Calculated properties

gamma-germanium nitride, ε_[110] = -1%, uniaxial
functional: PBE
strain energy: 1.489 meV atom⁻¹
uniaxial stress (tension positive): -4.177 GPa

MgZnO2 (#164), ε_[11-20] = -1.2%, uniaxial
functional: PBEsol
frequency of the lowest Γ-point optical mode (negative values denote imaginary frequencies): 79.69 cm-1

cubic PTO
functional: PBE
computed E_gap: 1.64 eV

BaAl2SnO6 (#155)
functional: PBEsol
remark: doubtful: the gap is so narrow that the bands may be inverted
orientationally averaged effective hole mass (harmonic average): 1.082 mₑ

SnCdSSe (R3m)
functional: PBEsol
formation enthalpy: -0.46 eV/atom

potassium niobate (#38), relaxed from orthorhombic Amm2
functional: PBEsol
formation enthalpy: -2.61 eV/atom
observed: formation enthalpy -1336 kJ/mol (orthorhombic perovskite, powder, 298 K, oxide melt solution calorimetry with thermochemical cycle)

V4CN3 (#221), uniaxial ε_[001] = -3.6%, ε_⊥ = 0
functional: r2SCAN
remark: doubtful
strain energy: 29.36 meV atom⁻¹

Be2YN2Cl (#187), (0001) biaxial strain, ε_∥ = +1.6%, ε_⊥ = 0
functional: GLLB-SC
remark: doubtful
orientationally averaged effective hole mass (harmonic average): 1.466 mₑ

BaSrTi2O6 (P4/mmm), -2.4% uniaxial strain along [100]
functional: PBEsol
remark: doubtful
orientationally averaged effective hole mass (harmonic average): 1.151 mₑ

Y2Al3BN6 (#8), at 4.5 GPa
functional: r2SCAN
remark: doubtful
average electron effective mass: 1.32 mₑ

MnCoC2O6 (R-3), -2.25% biaxial strain in the (0001) plane, other dimensions held
functional: PET-OMat-S (machine-learned potential)
strain energy: 10.28 meV atom⁻¹
mean biaxial stress (tension positive): -7.596 GPa

niobium(V) oxide (#55), uniaxial ε_[010] = +1%, ε_⊥ = 0
functional: WC
computed E_gap: 2.44 eV
observed: unstrained Nb2O5 (phase not stated): band gap 3.4 eV (approximate)